Relaxed structures from a DFT study of Zr on Al's site in AlSb (F-43m)

They can include metastable forms and reference structures, such as a clean host or a free molecule. Learned potentials proposed many of the starting structures, and made any amorphous part.

A periodic cell (Al26Sb27Zr, atomic moments summing to 0.6 μB), relaxed in r2SCAN+rVV10:
54
Lattice="9.2372 0 -9.2372 0 9.2372 -9.2372 9.2372 9.2372 0" pbc="T T T"
Al 12.202 12.209 -18.418
Al 15.283 15.354 -18.285
Sb 10.533 10.565 -17.185
Sb 13.781 13.738 -16.885
Sb 16.976 16.987 -16.932
Al 12.207 9.351 -15.51
Al 9.297 12.208 -15.517
Al 9.241 6.183 -15.371
Al 6.164 9.245 -15.381
Al 12.341 15.4 -15.379
Al 15.431 12.312 -15.345
Sb 10.801 7.753 -13.865
Sb 7.721 10.812 -13.853
Sb 13.833 10.753 -13.892
Sb 10.837 13.733 -13.942
Sb 16.965 13.861 -13.817
Sb 13.876 16.938 -13.838
Al 9.444 15.345 -12.432
Al 9.262 3.09 -12.259
Al 6.187 6.17 -12.293
Al 12.336 6.213 -12.31
Al 3.099 9.246 -12.309
Al 9.246 9.255 -12.312
Al 15.455 9.46 -12.255
Al 12.376 12.307 -12.29
Sb 10.829 4.655 -10.752
Sb 7.721 7.72 -10.756
Sb 4.63 10.814 -10.756
Sb 10.793 10.794 -10.762
Sb 7.727 13.934 -10.757
Sb 13.9 13.858 -10.755
Sb 13.901 7.745 -10.73
Sb 10.785 16.983 -10.739
Sb 17.157 10.769 -10.557
Al 6.216 3.087 -9.216
Al 3.111 6.18 -9.239
Al 9.255 6.166 -9.223
Al 6.168 9.256 -9.23
Al 12.34 9.283 -9.182
Al 9.28 12.351 -9.202
Sb 7.725 4.654 -7.651
Sb 10.8 7.708 -7.678
Sb 4.615 7.752 -7.677
Sb 7.72 10.794 -7.686
Sb 13.884 10.823 -7.665
Sb 10.803 13.906 -7.677
Al 3.1 3.125 -6.138
Al 6.17 6.214 -6.14
Al 9.297 9.282 -6.135
Sb 4.64 4.673 -4.601
Sb 7.755 7.74 -4.571
Sb 10.812 10.822 -4.588
Al 6.168 3.118 -3.075
Zr 7.914 7.839 -1.329
